| Crystal | Symmetry | lab value | Theory | Volume per atom [Å³ per atom] |
|---|---|---|---|---|
| Ca4MnS5 | R-3m | - | DFT-r2SCAN | 22 |
| FeCrScB₆ | Imm2 | - | DFT-PBE | 9 |
| Zr₄EuS₅ | P6̄m2 | - | DFT-r2SCAN | 19 |
| Ni₂Sc₃Si₃ | Cmcm | volume = 15.80 Å³/atom (diffraction) | DFT-PBE | 16 |
| Ni₁₂P₅ | I4/m | volume = 11.15 Å³/atom (diffraction) | DFT-r2SCAN | 11 |
| Cs₃SeS₂ | P6̄2m | - | r2SCAN+rVV10 | 40 |
| AlSc₃O₆ | Cmc2₁ | - | DFT-PBE | 11 |
| Pb₆PrNa | P6₃/mmc | - | DFT-r2SCAN | 30 |
| NaOH | P63/mcm | NaOH (P21/m): volume = 10.98 Å³/atom (diffraction) | DFT-r2SCAN | 10 |
| CaAu2Ge2 | I4/mmm | volume = 20.08 Å³/atom (diffraction) | DFT-PBE | 21 |
| MnBaO₂ | C2/c | - | r2SCAN+U | 17 |
| Sm₂Sr₃Si₃O₁₂ | Ia3̄d | - | DFT-r2SCAN | 14 |